Computed values

HfZrTi2Pd2 in P4mm / r2SCAN / calculated band gap Eg: 0.00 eV
Cu2CdHfSe4 in I-42m, -1% uniaxial strain along [001] / r2SCAN / calculated band gap Eg: 1.19 eV
Ti2Ni4CdGa in P4/mmm, on the lattice of Ti2Ni4InGa / PBEsol / calculated band gap Eg: 0.00 eV
PtSnSe3 in P1, P1 order / r2SCAN+rVV10 (remark: doubtful: the gap is so narrow that the bands may be crossed or inverted) / calculated band gap Eg: 0.04 eV
Sc3Co2Zn in P4/mmm, no spin / PBEsol / calculated band gap Eg: 0.00 eV
CdPbO3 in R-3 / GW (G0W0@r2SCAN) (remark: doubtful) / calculated band gap Eg: 0.65 eV
C2N4O4Te3 in C2/c, +1% uniaxial strain along [100] / HSE06+D3 / calculated band gap Eg: 1.30 eV
δ′-Ti2N / rSCAN / calculated band gap Eg: 0.00 eV
SrIn in R-3m, started as R-3m / HSE06 / calculated band gap Eg: 0.00 eV
Mg2GaAl3O8 in R3m, -1.2% biaxial strain in the (10-10) plane / HSE06 / calculated band gap Eg: 5.65 eV
ordered GeSe0.25Te0.75 in Cm, -3.6% biaxial strain in the (001) plane / HSE12 / calculated band gap Eg: 0.54 eV
tetragonal SrSnO3 in I4/mcm, -1.5% biaxial strain in the (001) plane / PBEsol / calculated band gap Eg: 2.08 eV; vs experiment: unstrained SrSnO3 (Pnma): optical gap 4.1 eV (roughly, an indirect gap, at an unstated temperature)
BeAg2SiS4 in P1 / HSE06 / calculated band gap Eg: 2.89 eV
Sn2GePb in I-42d, +1.5% uniaxial strain along [001] / HSE06 / calculated band gap Eg: 0.00 eV
C18H14N2O2Te2 in P21/c / LDA / calculated band gap Eg: 1.67 eV
Sc2TiO3 in P-3m1 / TM / calculated band gap Eg: 0.00 eV
LaYSbBi in R3m / HSE06 / calculated band gap Eg: 0.00 eV
BaCu2TiS4 in I222, at 3 GPa / r2SCAN / calculated band gap Eg: 0.69 eV
FeCoPtNi in Pmmm, +1% uniaxial strain along [010] / PBEsol / calculated band gap Eg: 0.00 eV
C2H8FN4O4P in Cc, -0.5% uniaxial strain along [001] / HSE06+D3 / calculated band gap Eg: 6.69 eV
NbW2Ge2Si4 in Fmm2 / WC / calculated band gap Eg: 0.00 eV
monoclinic Nb6C5 / HSE06 / calculated band gap Eg: 0.00 eV; vs experiment: Nb6C5 (phase not stated): band gap 0 eV (a metal, no gap)
La3SnO2 in I4/mmm / HSE06 / calculated band gap Eg: 0.00 eV
WMo2S2Te4 in P3m1, +2% uniaxial strain along [11-20] / HSE06+D3(BJ) / calculated band gap Eg: 0.00 eV